1. tetragonal Ca2In (I4/mmm): OFR2 density of states within about 0.2 eV of the Fermi level 0.635 states/eV per atom, mean Fermi velocity 5.876 10⁵ m/s
2. Sr4HfGe3O12 (P-1): MACE-MPA-0 (machine-learned potential) volume 12.0 Å³ per atom
3. orthorhombic SrLaAuS3 (Cmcm): MS1 hole mass (harmonic mean over directions) 0.680 m_e
4. monoclinic LaZnAl (C2/m): r2SCAN meta-GGA density 5.452 g/cm³, mean distance to the nearest neighbour 2.745 Å, lattice constant a 11.38 Å, lattice constant b 4.274 Å, lattice constant c 5.823 Å, β of the conventional cell 95.96 °
5. RuRh2Pt (I-4m2), +1.5% uniaxial strain along [001], other dimensions held: HSE06 hybrid DFT lowest optical phonon at the zone centre (negative if imaginary) 136.9 cm⁻¹
6. monoclinic NiRhCu8 (P2/m): DFT (PBEsol) density of states within about 0.4 eV of the Fermi level 0.569 states/eV per atom, shear modulus (Hill average) 68.57 GPa, Young's modulus (Hill average) 183.2 GPa, highest zone-centre vibration of the computed cell 273.0 cm⁻¹, energy of mixing from NiCu4 and RhCu4 in the R-3m structure -6.322 meV/atom, Poisson's ratio (Hill average) 0.336
7. rocksalt scandium monoselenide (Fm-3m): r²SCAN-L volume 20.3 Å³ per atom [measured: volume 20.09 Å³/atom (diffraction)]
8. rhombohedral Mg4SnSe2Te3 (R3m), biaxial ε∥ = +2%, (0001) plane: r2SCAN meta-GGA theoretical band gap 0.33 eV
9. hexagonal SrAu5 (P6/mmm): BEEF-vdW theoretical band gap 0.00 eV
10. rhombohedral SrMg2Sb2O8 (R-3): DFT (PBEsol) bulk modulus 62 GPa
11. K3ScNb2O8 (P-3m1): MACE-MPA-0 (machine-learned potential) shear modulus (Hill average) 23.70 GPa, Young's modulus (Hill average) 59.29 GPa, elastic constant C11 89.40 GPa, elastic constant C12 27.80 GPa, elastic constant C13 8.21 GPa, elastic constant C33 91.23 GPa
12. Sc3Zn2Ga (P-3m1), -0.8% biaxial strain in the (0001) plane: r2SCAN meta-GGA lowest optical phonon at the zone centre (negative if imaginary) 102.2 cm⁻¹
13. tetragonal barium orthogermanate (Ba2GeO4) (I4/mmm), uniaxial strain ε = +2% along [001]: HSE06 hybrid DFT (remark: without LO-TO splitting) highest zone-center phonon frequency 528 cm⁻¹
14. RbLi2SbBr6 (R-3): DFT (PBEsol) volume 33.4 Å³ per atom
15. rhombohedral BaMgS2O8 (R-3): DFT-LDA (remark: doubtful: it includes the strain energy of another functional's geometry) formation energy -2.50 eV per atom
16. TiS (P63/mmc): HSE06 hybrid DFT volume 14.4 Å³ per atom [measured: volume 15.18 Å³/atom (diffraction)]